Calculated properties

Q: What does WC give for CuO (cupric oxide) [P42/mmc]?
A: The energy of formation is -0.6 eV per atom.
In the lab, CuO (tenorite, C2/c) shows a formation enthalpy of -157.3 kJ/mol (298 K).

Task: estimate the r2SCAN+rVV10 result for a gold dopant on a cadmium site in wurtzite cadmium sulfide (1 of 18 replaced) (remark: doubtful: it includes the strain energy of another functional's geometry).
Answer: substitution energy 2.9 eV

Q: What does PBEsol give for a tellurium dopant on a selenium site in a sheet of PtSe2 (platinum diselenide) (1 of 24 replaced)?
A: The lattice constant a is 3.709 Å, the height between the outermost atoms is 2.825 Å, the mean distance from the doped site to its 3 nearest neighbours is 2.627 Å and the change in area per atom is 0.559 %.

Task: estimate the PBE result for the (010) surface of titanium niobium nitride (Ti2NbN3) [Immm] (6.5 Å thick).
Answer: mean distance to the nearest neighbour 2.075 Å, distance between the film's outermost nuclei 4.519 Å and shortest distance between two atoms 1.990 Å

Q: What does PBE+D3(BJ) give for a neutral lithium interstitial defect in Se (selenium) [P3121] (supercell size: 27 atoms)?
A: The calculated widest gap near the Fermi level is 0.358 eV and the calculated gap between filled and empty levels is 0.000 eV.
In the lab, undoped Se (P3121) shows a band gap of 1.8 eV (0 K).

Q: What does rev-vdW-DF2 give for tantalum niobium nitride (Ta3NbN4) [Cmm2]?
A: The energy of formation is -1.5 eV per atom.

Q: What does optB88-vdW give for a neutral sulfur-on-selenium antisite (site 1 of 3) in SSb4Se3Te2 [P1] (30-atom simulation cell, with respect to the elemental phases)?
A: The defect formation energy is -0.1 eV.

Task: estimate the LDA result for the (11-20) surface of alpha-titanium (7.3 Å thick) (remark: doubtful: it includes the strain energy of another functional's geometry).
Answer: surface energy 2.2 J/m²
In the lab, Ti (P63/mmc) shows a mean surface energy of 1.7 J/m².

Q: What does PBEsol give for the (11-20) surface of intermetallic LaYAl6 [P-6m2] (12.9 Å thick)?
A: The surface energy is 1.3 J/m².

Q: What does PBE give for the (010) surface of niobium tungsten oxide (NbWO4) [Cmmm] (3.6 Å thick)?
A: The density of states within about 0.2 eV of the Fermi level is 0.551 states/eV per atom.

Task: estimate the PBEsol+D3 result for the (100) surface of BaS2 (barium disulfide) [Cmmm] (4.3 Å thick) (remark: doubtful: it includes the strain energy of another functional's geometry).
Answer: surface energy 0.7 J/m²

Task: estimate the PBE result for a bromine dopant on a sulfur site in a sheet of SnS2 (tin disulfide) (1 of 24 replaced).
Answer: calculated widest gap near the Fermi level 1.521 eV and calculated gap between filled and empty levels 0.000 eV

Task: estimate the PBEsol result for a tin dopant on an aluminum site in D03 triiron aluminide (1 of 8 replaced).
Answer: lattice constant a 5.692 Å, mean distance from the doped site to its 8 nearest neighbours 2.534 Å and change in volume per atom 1.718 %

Task: estimate the PBE result for a tantalum dopant on a niobium site (site 1 of 3) in hafnium niobium tungsten nitride (Hf2Nb3WN6) [P3m1] (with 16.7% tantalum).
Answer: density of states within about 0.4 eV of the Fermi level 0.316 states/eV per atom

Task: estimate the PBEsol+D3(BJ) result for a nanosheet of paraguanajuatite (bismuth selenide) (2 layers thick).
Answer: electron affinity 4.9 eV

Q: What does rev-vdW-DF2 give for a nanosheet of niobium tungsten sulfide (NbWS4) [Pmma] (layer count 1)?
A: The cleavage energy is 0.4 J/m².

Task: estimate the PBE result for Si2GeSn [P3m1].
Answer: energy of formation 0.1 eV per atom

Task: estimate the r2SCAN result for AlAs3Ga3InP2 [Cm].
Answer: energy of formation -0.5 eV per atom

Task: estimate the PBEsol result for the (010) surface of GePt2Si [P21/m] (7.3 Å thick).
Answer: work function 4.8 eV

Task: estimate the HSE06@PBE result for S3Sb4Se3 [P21/m].
Answer: calculated band gap 1.3 eV
Experimentally, S3Sb4Se3 (alloy, Pnma) has a band gap of 1.33 eV (nanostructure, optical absorption).

Q: What does HSE06 give for IPZr [P3m1]?
A: The calculated smallest direct gap is 2.413 eV.

Task: estimate the vdW-DF2 result for a nanosheet of GaS (gallium(II) sulfide).
Answer: ionization potential 6.4 eV

Task: estimate the MACE-MPA-0 (machine-learned potential) result for a neutral O vacancy (site 4 of 4) in Ba3TaTi2O9 [P4/mmm] (30-atom cell, from the pure elements).
Answer: defect formation energy 6.0 eV

Q: What does PBE give for the (100) surface of hafnium nickel silicide (HfNiSi2) [Pmn21] (7.7 Å thick)?
A: The surface energy is 1.3 J/m².